Formula  Space group  Case  Method  Remark  Result  expt.
LaSbS3  P21/c  -  HSE06  -  calculated energy gap 2.26 eV  -
Cu2GaInS3Te  P1  temperature: 600, bands: hse06, carriers: holes, doping: 19  phonons at Γ and the response to a field (r2SCAN)  -  zero-frequency dielectric constant ε(0) given to AMSET 11.9; effective polar optical phonon energy 32 meV  -
Ga4O9Sr3  P-1  (100) slab  r2SCAN  -  surface energy σ 0.73 J/m²  -
Na2O7Se2  P-1  temperature: 300  HSE06  -  phonon thermal conductivity along c at 300 K from Boltzmann transport calculations with the HSE06 hybrid functional 0.88 W/m-K  -
GaHf3N  Cmcm  (011) slab  r2SCAN  -  surface energy σ 2.13 J/m²  -
CuTe2Tm  P3m1  temperature: 300, grain: 20  Boltzmann equation in PET-OMat, on a structure that the potential relaxed and DFT didn't  -  relative coherence contribution to the lattice thermal conductivity at 300 K (BTE, machine-learned potential) 4.00 %; four-phonon scattering rate normalized to the total rate for heat-carrying phonons at 300 K (BTE with MLP force constants) 16.0 %; phonon MFP at 50% of cumulative κ_L at 300 K from the Boltzmann transport equation with an MLIP 56.3 nm; lattice thermal conductivity along the a axis at 300 K from the Boltzmann transport equation with a machine learning interatomic potential 2.39 W/m-K; κ_lat along the b axis at 300 K from the phonon Boltzmann equation with a machine-learned potential 2.39 W/m-K; lattice thermal conductivity along the c axis at 300 K (BTE, MLIP) 2.09 W/m-K  -
ZnSb2O4  P42/mbc  temperature: 900, carriers: holes, doping: 19  r2SCAN  -  hole drift mobility along the second-best axis at T = 900 K from AMSET 1 cm²/(V s); Fröhlich scattering fraction for holes in the impurity-free crystal at 900 K 97 %; inverse hole lifetime due to polar phonons in the impurity-free crystal at 900 K 830.5 per ps; AMSET carrier mobility at a p-type doping level of 10¹⁹ cm⁻³ and T = 900 K 1 cm²/(V s); p-type conductivity at p = 10¹⁹ cm⁻³ and 900 K (AMSET) 1 S/cm; p-type PF_max (AMSET, best axis, 900 K) 6.1 μW/(cm K²)  -
magnesium metaniobate  Pbcn  -  AMSET without the carriers' screening of phonons (r2SCAN's bands fitted to HSE06's, with spin-orbit coupling)  -  μ_n at 900 K from AMSET 0.0 cm²/(V s); maximum n-type power factor at 900 K (AMSET) 0.9 μW/(cm K²); Seebeck coefficient calculated with AMSET at 900 K and an electron concentration of 10¹⁹ cm⁻³ -639 uV/K; peak dimensionless figure of merit for electron carriers at 900 K with an assumed phonon thermal conductivity κ_ph 0.08; AMSET electron mobility along the second-best axis at 900 K 0.0 cm²/(V s); 1/τ_POP (electrons, pure crystal, 900 K) 974.6 per ps  -
Mg4NaSn2  P42/mnm  -  r2SCAN  -  K_0 35 GPa  -
Cd2SSe  I-42d  -  the Bethe-Salpeter equation for an X-ray absorption spectrum (on r2SCAN's bands)  -  X-ray absorption cross section at the first maximum of the sulfur K edge from the Bethe–Salpeter equation 0.30 Mb  -
B6Fe2La5  R-3m  (0001) slab  r2SCAN+rVV10  -  E_vac − E_F 3.07 eV  -
SbSc3Te2  R-3m  spin-orbit: if heavy  the bands' velocities (r2SCAN, with PBEsol's spin-orbit correction)  -  ħω_p (r²SCAN) 3.17 eV  -
AlGd3O  Pm-3m  temperature: 300, mass of: O, mass: 100.0  Boltzmann equation in r2SCAN, with O's mass set to 100  without scattering by electrons or spins; metallic, and in good metals electrons carry most of the heat; the lattice part leaves out scattering by electrons, so may be too high  b-direction κ_ph at 300 K from the Peierls–Boltzmann equation at the r²SCAN level, with one element assigned a different atomic mass 6.09 W/m-K; lattice thermal conductivity along the c axis at 300 K (BTE, r2SCAN, one element's mass modified) 6.09 W/m-K  -
Ca3STe2  C2/c  -  r2SCAN+rVV10  -  heat of formation -2.06 eV atom⁻¹  -
Ag2MgSSe3Si  Pc  temperature: 300  Boltzmann equation in the hybrid HSE06  -  orientation-averaged phonon thermal conductivity at 300 K calculated with the HSE06 hybrid functional 0.641 W/m-K; phonon thermal conductivity κ_ph in the direction where it is lowest, from the Boltzmann equation with HSE06 at 300 K 0.58 W/m-K; κ_L,max/κ_L,min at 300 K (HSE06, BTE) 1.27; average phonon broadening relative to mode frequency at 300 K from the BTE with the HSE06 hybrid functional 5.68 %; relative weight of the Wigner coherence term in κ_lat at 300 K (BTE with the HSE06 hybrid functional) 21.49 %  -
Ba3MgNbO9Ta  P3m1  -  HSE06  -  calculated energy gap 4.52 eV  -
InScTm  P63/mmc  (21-30) slab  r2SCAN  -  surface energy σ 1.24 J/m²  -
H2Sn3Ti7  Cmmm  -  PBEsol  -  volume 14.8 Å^3/atom  -
Al6CoGa2  P-62m  (10-12) slab, non-spin-polarized  r2SCAN  -  surface energy σ 1.01 J/m²  -
CdGaSbTe  Pmn21  -  r2SCAN+rVV10  -  shear modulus G 22 GPa; modulus of elasticity 57 GPa  -
CoO8Ta2Zn2  C2/c  -  r2SCAN  -  volume 12.3 Å^3/atom  -
Mg3NiO4  Pm-3m  -  Boltzmann equation in r2SCAN+U  without scattering by spins  κ_lat anisotropy ratio (max/min) at 300 K from BTE calculations using r2SCAN with a Hubbard U correction 1.00; average lattice thermal conductivity at 300 K from the Boltzmann transport equation with r2SCAN+U 38.13 W/m-K  -
Ag2MgMnO4  P2/m  -  r2SCAN  -  maximum local magnetic moment 2.55 Bohr magnetons; magnetization 0.00 T; energy of the lowest non-ferromagnetic order relative to the ferromagnetic state -3 meV per magnetic atom  -
MgPd2Sb  Fm-3m  -  a learned potential, harmonic, on a structure that the potential relaxed and DFT didn't  -  lowest zone-center optical phonon frequency (MLIP, imaginary shown as negative) 88 1/cm; ML-potential frequency of the top Gamma-point phonon excluding the LO shift 235 1/cm; lowest cell-doubling zone-boundary phonon frequency (MLIP, imaginary modes shown as negative) 40 1/cm; largest imaginary phonon frequency from a machine-learning potential (given as negative, 0 if none) 0 1/cm; maximum phonon frequency (machine-learning potential) 252 1/cm; mean phonon frequency ⟨ω⟩ (MLIP) 130 1/cm  -
Ca2CoTaO6  P21/m  -  r2SCAN  -  K_0 171 GPa  -
zinc-blende beryllium selenide  -  -  r2SCAN  -  K_0 80 GPa  bulk modulus 92.2 GPa (zinc blende (B3), powder, 300 K)
O6Sc3Y  P21/m  -  Boltzmann equation in the hybrid HSE06  -  relative weight of the Wigner coherence term in κ_lat at 300 K (BTE with the HSE06 hybrid functional) 11.00 %; κ_L,max/κ_L,min at 300 K (HSE06, BTE) 1.92; phonon thermal conductivity κ_ph in the direction where it is lowest, from the Boltzmann equation with HSE06 at 300 K 4.56 W/m-K; average phonon broadening relative to mode frequency at 300 K from the BTE with the HSE06 hybrid functional 1.90 %; orientation-averaged phonon thermal conductivity at 300 K calculated with the HSE06 hybrid functional 6.34 W/m-K  -
CdMgSe2  I-42d  -  r2SCAN+rVV10  -  K_0 52 GPa  -
TiMoNi6  Pmm2  -  phonons alone in r2SCAN, at 300 K  -  r2SCAN electron mean free path at 300 K, including any spin-orbit correction 5.4 nm; intrinsic (phonon-limited) resistivity ρ_e-ph at T = 300 K (r²SCAN plus SOC correction, if any) 31.68 μΩ-cm  -
Cu2InY2  P4/mbm  -  r2SCAN  -  K_0 77 GPa  -
PbSc2Te4  C2/m  temperature: 300, carriers: electrons, doping: 19  strained cells' stresses (r2SCAN+rVV10)  -  longitudinal elastic modulus (AMSET input) 67 GPa  -
Hf2InN  P63/mmc  temperature: 300  Boltzmann equation in PBEsol  -  mean relative phonon linewidth at 300 K (BTE, PBEsol) 0.45 %; interband tunnelling share of κ_lat at 300 K (Boltzmann equation, PBEsol functional) 0.40 %  -